Al4PdNiRu4 in Amm2, #38 by PET-OMat-S (machine-learned potential) -> V/N 14 Å3/atom
ZnCuTiMg in F-43m, #216, P = 15 GPa by OFR2 -> V/N 13 Å3/atom
CuAl2-type NiZr2, +0.75% [110] uniaxial strain by PET-OMat-S (machine-learned potential) -> V/N 18 Å3/atom [measured: unstrained NiZr2 (I4/mcm): volume = 18.32 Å³/atom (diffraction)]
Pd3Na2O4 in Immm, #71, -2% [001] uniaxial strain by HSE06 -> V/N 12 Å3/atom
Cu3Au-type Pt3Hf by LDA -> V/N 16 Å3/atom [measured: Pt3Hf (P63/mmc): volume = 15.83 Å³/atom (diffraction)]
Ge3Sn6C in R3m, #160, P = 3 GPa by HSE06 -> V/N 26 Å3/atom
Ga4In3P6As in R3m, #160, +3% equibiaxial strain in (0001) by GFN1-xTB (tight binding) -> V/N 25 Å3/atom
Ni2Al3 in Immm, #71, -2% equibiaxial strain in (100) by PET-MAD-S 1.6 (machine-learned potential) -> V/N 13 Å3/atom
KAs4O6Cl in P6/mmm by SCAN+rVV10 -> V/N 17 Å3/atom [measured: volume = 17.68 Å³/atom (diffraction)]
CdMgO2 in R3m, #160, P = 2 GPa by LDA -> V/N 13 Å3/atom
CaHN in Pnma, #62 by vdW-DF-cx -> V/N 11 Å3/atom
Ag2Ba2S2Se in C2/m, #12, -1.5% equibiaxial strain in (001) by N12 -> V/N 27 Å3/atom
CsClF6 in R-3m, -1% uniaxial strain along [11-20] by HSE06 -> V/N 19 Å3/atom
Al5As4Sb in I-4m2 by AM05 -> V/N 24 Å3/atom
FeB in P-6m2, #187, +0.75% equibiaxial strain in (11-20) by MS-PBEl -> V/N 8 Å3/atom [measured: unstrained FeB (Pnma): volume = 8.23 Å³/atom (300 K, diffraction)]
CdCa3O4 in Pm-3m, #221 by MACE-MPA-0 (machine-learned potential) -> V/N 14 Å3/atom
SnSi3 in R3m, #160 by PBEsol -> V/N 23 Å3/atom
Mo2Cr3Fe in R-3m, +3% uniaxial strain along [11-20] by PBEsol -> V/N 13 Å3/atom
SnTi2PbO6 in Amm2, #38 by BLYP -> V/N 15 Å3/atom
WV2Si6 in C222, #21 by r2SCAN+SOC -> V/N 13 Å3/atom
HgCd3SeTe3 in R3m by PBEsol -> V/N 33 Å3/atom
Ba6InGaO10 in I-42m, +1.5% biaxial strain in the (001) plane by HSE06 -> V/N 18 Å3/atom
ZrHfMg2N4 in P2/m, #10 by PBEsol -> V/N 11 Å3/atom
TaVPt6 in Cmmm, +2.4% biaxial strain in the (001) plane by r²SCAN -> V/N 16 Å3/atom